First-principles data

S$_3$Se$_5$Sn$_3$Ti (space group P3m1) by HSE06+D3(BJ) => theoretical band gap 1.0 eV
AsBi$_2$Ga$_2$In (space group I-4m2) by r²SCAN => theoretical band gap 0.0 eV
α-H$_2$Mg by rSCAN => theoretical band gap 4.3 eV
Cl$_6$CsLaNa$_2$ (space group R3) by DD-RSH-CAM => theoretical band gap 8.7 eV
AuSbS (space group Pmn21) by GGA-PBEsol => theoretical band gap 0.0 eV
BaH$_4$P$_4$Sr$_3$ (space group Imm2) by HSE => theoretical band gap 1.9 eV
MgTe$_2$Zn (space group Pmc2$_1$) by HSE => theoretical band gap 2.5 eV
AgTi4SnC2 (space group P-6m2), on the lattice of MgTi4SnC2 by HSE => theoretical band gap 0.0 eV
Pd$_5$SiSn (space group P4/mmm) by HSE => theoretical band gap 0.0 eV
CuFr$_5$O$_2$Po (space group P4/mmm) by rVV10 => theoretical band gap 0.0 eV
AsBi$_2$PSe$_8$ (space group P1) by HSE06+D3(BJ) => theoretical band gap 0.9 eV
Sc2TeSe3 (space group P1) by r²SCAN => theoretical band gap 0.3 eV
Al$_3$AuSi$_2$Y$_3$ (space group P-62m) by HSE => theoretical band gap 0.0 eV
BeCd3Te4 (space group Amm2) by LDA => theoretical band gap 1.0 eV
LaPdCu2 (space group R3m) by LDA => theoretical band gap 0.0 eV
Al5PSb4 (space group I-4), +2.4% biaxial strain in the (001) plane, other dimensions held by GGA-PBEsol => theoretical band gap 1.1 eV
CdI2-type HfSe$_2$ by vdW-DF-cx => theoretical band gap 0.6 eV [measured: band gap 1.1 eV]
Zr2TiCu2In3 (space group Amm2) by r²SCAN => theoretical band gap 0.0 eV
CdSb$_2$ (space group P-3m1) by HSE => theoretical band gap 0.0 eV
AlIn$_2$N$_3$ (space group I-4m2), +1.5% biaxial strain in the (001) plane, other dimensions held by evGW0@PBEsol => theoretical band gap 1.1 eV
CCuNS (space group P6$_3$mc), -0.5% biaxial strain in the (10-10) plane by HSE => theoretical band gap 3.2 eV [measured: unstrained CCuNS (P63mc): band gap 3.6 eV]
Ga$_2$PtRu (space group Fm-3m) by WC => theoretical band gap 0.0 eV
orthorhombic InO$_4$V by DD-RSH-CAM => theoretical band gap 6.2 eV
RbNa2BiBr6 (space group R3) by DD-PBE0 => theoretical band gap 5.6 eV
H$_2$Rb$_2$S (space group C2/c) by B1WC => theoretical band gap 4.3 eV
CdF$_6$MgRb$_2$ (space group Fm-3m) by HSEsol => theoretical band gap 7.2 eV
BN (space group F-43m) by HSE => theoretical band gap 5.8 eV [measured: band gap 6.2 eV (cubic, indirect)]
Cd$_3$Ga$_4$Mg$_4$Zn (space group P-43m) by HSE => theoretical band gap 0.0 eV
GeO$_8$Sn$_3$ (space group P-4m2), +1% biaxial strain in the (110) plane by GW (G0W0@r2SCAN) => theoretical band gap 3.0 eV
Sc4InSnC2 (space group P-6m2) by HSE12s => theoretical band gap 0.0 eV
CuIr$_3$ (space group P4/mmm) by vdW-DF-C09 => theoretical band gap 0.0 eV
Hg$_2$Mg$_2$Se$_3$Te (space group P3m1), +2% biaxial strain in the (0001) plane by evGW@r2SCAN => theoretical band gap 0.8 eV